Simulation summary

wurtzite AlSb, relaxed from Cmc2_1 by r²SCAN => E − E_rocksalt -290.7 meV atom⁻¹
GaLi in Fd-3m by GGA-PBEsol => theoretical density 4.254 g/cc
Ba2ScGaO4F2 in I4/mmm, -1% biaxial strain in the (110) plane by DFT-LDA (remark: doubtful) => shortest F–X distance (X in the first shell) 2.034 Å, largest F–ligand distance in the first coordination shell 2.034 Å
MgO3Ti in C2/m, (001) in-plane biaxial strain of +4.5%, no out-of-plane cell relaxation by MACE-MPA-0+D3(BJ) (machine-learned potential) => minimum optical phonon frequency ω_min at the Γ point (imaginary modes negative) -96.52 cm-1
Hf3NbO8 in C222 by GGA-PBEsol => average volume per atom 13.6 Å³/atom
AlF3 in Cmcm by HSE06@PBE => calculated smallest direct gap 9.815 eV; vs lab value: AlF3 (R-3c): band gap = 11.0 eV (approximate value)
ordered W0.5Mo0.5SSe in P3m1, (0001) biaxial strain, ε = +3% by HSE06@PBE => calculated bandgap 0.96 eV; vs lab value: W0.5Mo0.5SSe (alloy, P63/mmc): optical gap = 1.74 eV (nanostructure, UV-Vis absorbance)
S5SeTiW2, freestanding sheet by r2SCAN+rVV10 (remark: doubtful) => electron affinity (EA) 5.82 eV
rutile O2W in P4_2/mnm by GGA-PBE => single-crystal elastic constant C33 505.6 GPa, single-crystal elastic constant C44 151.7 GPa, Voigt-Reuss-Hill Poisson ratio ν_VRH 0.277
Au3In2Sb5 in R3m by revTPSS => density of states N(E) averaged over approximately E_F ± 0.2 eV 0.578 states/eV per atom
ordered BeS0.8Se0.2 in I-4m2 by DFT-LDA => ΔE_f -1.09 eV per atom
ordered In0.5Ga0.5As0.25P0.75 in Imm2, at a pressure of 0.5 GPa by r²SCAN => density of states N(E) averaged over approximately E_F ± 0.2 eV 0.319 states/eV per atom
SnGeC2 in Cm, +1% biaxial strain in the (001) plane, other dimensions held by rev-vdW-DF2 => electron effective mass m* 0.22 mₑ
O3Sb2 in P-3m1 by GGA-PBEsol (remark: without LO-TO splitting) => ω_max(Γ) 446 cm-1; vs lab value: O3Sb2 (Pccn): highest zone-centre phonon = 683 cm⁻¹ (by Raman scattering)
Ta in Im-3m by RPBE => density of states N(E) averaged over approximately E_F ± 0.2 eV 1.360 states/eV per atom, Fermi velocity averaged over the Fermi surface 5.787 10⁵ m/s, Voigt–Reuss–Hill shear modulus 68.56 GPa, VRH-averaged elastic modulus E 184.2 GPa, single-crystal elastic constant C11 268.7 GPa, single-crystal elastic constant C12 159.1 GPa; vs lab value: shear modulus = 68.34 GPa (298 K, average of experimental values), Young's modulus = 186 GPa (bulk), C11 = 260.9 GPa (single crystal, 300 K, adiabatic), C12 = 158 GPa (bcc, single crystal)
CdInAlO4 in R3m, -1.5% uniaxial strain along [0001], other dimensions held by GGA-PBEsol => calculated bandgap 1.14 eV
ZrTi3O8 in Cm, +1.6% biaxial strain in the (100) plane by GFN1-xTB (tight binding) => average volume per atom 11.5 Å³/atom
Bi2Sr2CdCu2O8 in I4/mmm by PBE+D3(BJ) => ΔE_f -1.43 eV per atom
WSSe, sheet by GGA-PBEsol (remark: doubtful) => VBM depth below vacuum 5.82 eV
Br3Cl3Rb2Te in R3m, +4.5% strain along the [11-20] axis, no transverse cell relaxation by GGA-PBEsol => calculated bandgap 2.19 eV
ordered In0.5Al0.5As in P-4m2, at the lattice parameters of InAlP2 by GW (G0W0 from PBE) => calculated bandgap 1.72 eV
MgN2Si in R3m by GGA-PBEsol => theoretical density 3.076 g/cc, ⟨d_NN⟩ 1.785 Å, a 3.075 Å, unit-cell parameter c 15.90 Å, mean distance between the Si site and its first-shell neighbors 1.641 Å; vs lab value: MgN2Si (Pna21): density = 3140 kg/m³ (ceramic, 300 K)
Ag4CaSb2 in R-3m by GGA-PBE => ΔE_f -0.28 eV per atom
B4CoMn in Pmm2, (001) biaxial strain, ε = -1.2% by GGA-PBE => density of states N(E) averaged over approximately E_F ± 0.2 eV 0.265 states/eV per atom
BaHg3 in Pm-3m by GGA-PBEsol => density of states N(E) averaged over approximately E_F ± 0.2 eV 0.899 states/eV per atom
wurtzite Si0.5Ge0.5 in P6_3mc, (0001) biaxial strain, ε = +3% by PET-OMat-S (machine-learned potential) => minimum optical phonon frequency ω_min at the Γ point (imaginary modes negative) 74.22 cm-1
WC-type MoP, -3% uniaxial strain parallel to [11-20] by MACE-MPA-0 (machine-learned potential) => average volume per atom 14.0 Å³/atom; vs lab value: unstrained MoP (P-6m2): volume = 14.35 Å³/atom (diffraction)
ordered WS0.5Se1.5 in P3m1 by GFN1-xTB (tight binding) => average volume per atom 18.3 Å³/atom
calcite-type BLuO3, (0001) biaxial strain, ε = +1% by r²SCAN => average volume per atom 11.4 Å³/atom; vs lab value: unstrained BLuO3 (R-3c): volume = 11.31 Å³/atom (diffraction)
HfPt2NiSi4 in Pm by PET-OMat-S (machine-learned potential) => minimum optical phonon frequency ω_min at the Γ point (imaginary modes negative) 75.45 cm-1
GaN2Y in P3m1, (0001) biaxial strain, ε = -2.4% by GGA-PBEsol => total energy per atom referenced to zero strain 8.818 meV atom⁻¹, average in-plane normal stress (+ tensile, − compressive) -4.195 GPa
HfTe2 in P-3m1 by PBE+D3(BJ) (remark: without LO-TO splitting) => ω_max(Γ) 185 cm-1